DFT results

DFT (PBEsol) predicts that AgCu3Al3 (space group I4mm) (remark: doubtful: the k-mesh, or the interpolation on it, may be too coarse) has a lattice constant a of 3.181 Å and a lattice constant c of 18.88 Å. r2SCAN meta-GGA gives Cu3Se2 (space group R32) (biaxially strained by +2.4% in the (0001) plane) a lattice constant a of 6.412 Å, a lattice constant c of 7.216 Å, a density of 6.758 g/cm³, a mean distance to the nearest neighbour of 2.496 Å, a shortest distance from Se to its first shell of neighbours of 2.496 Å and a longest distance from Se to its first shell of neighbours of 2.500 Å. Experiment gives unstrained Cu3Se2 (umangite, tetragonal, P-421m) a density of 6.604 g/cm³ (298 K, natural mineral). r2SCAN meta-GGA gives ilmenite NiO3Ti (space group R-3) (remark: not the ground state) a lattice constant a of 5.024 Å, a lattice constant c of 13.73 Å, a density of 5.131 g/cm³ and a mean distance to the nearest neighbour of 1.901 Å. When it is measured, a = 5.032, c = 13.792 Å (diffraction) and the density is 5 g/cm³ (hexagonal, 298 K). HSE06 hybrid DFT gives LaO4Ta (space group Pbca) (biaxially strained by -1.2% in the (001) plane) a lattice constant a of 7.439 Å, a lattice constant b of 7.803 Å, a lattice constant c of 11.30 Å, a density of 7.774 g/cm³, a mean distance to the nearest neighbour of 2.034 Å and a shortest distance from Ta to its first shell of neighbours of 1.920 Å. When LaO4Ta (Pbca) is measured, a = 7.464, b = 7.829, c = 11.218 Å (diffraction, on the paper's own axes). r2SCAN meta-GGA predicts that FeSc4 (space group I4/m) (+1.5% uniaxial strain parallel to [001]) has a lattice constant a of 8.078 Å, a lattice constant c of 3.242 Å, a density of 3.700 g/cm³, a mean distance to the nearest neighbour of 2.697 Å, a shortest distance from Fe to its first shell of neighbours of 2.697 Å and a longest distance from Fe to its first shell of neighbours of 2.697 Å. r2SCAN meta-GGA predicts that Ni4RhTa (space group F-43m) (biaxially strained by -1% in the (111) plane) has a lattice constant a of 6.562 Å, a density of 12.20 g/cm³, a mean distance to the nearest neighbour of 2.436 Å, a shortest distance from Ta to its first shell of neighbours of 2.705 Å, a longest distance from Ta to its first shell of neighbours of 2.885 Å and a strain normal to the (111) plane of 0.833 %. r2SCAN meta-GGA predicts that B12U (space group Fm-3m) has a lattice constant a of 7.440 Å, a density of 5.932 g/cm³ and a mean distance to the nearest neighbour of 1.772 Å. When it is measured, a = 7.473 Å and the density is 5.87 g/cm³ (X-ray density). r2SCAN meta-GGA gives CrMgRu2Zn (space group Pmmn) (biaxially strained by +1.5% in the (100) plane) a lattice constant a of 2.913 Å, a lattice constant b of 16.43 Å, a lattice constant c of 5.947 Å, a density of 8.025 g/cm³, a mean distance to the nearest neighbour of 2.578 Å and a shortest distance from Cr to its first shell of neighbours of 2.508 Å.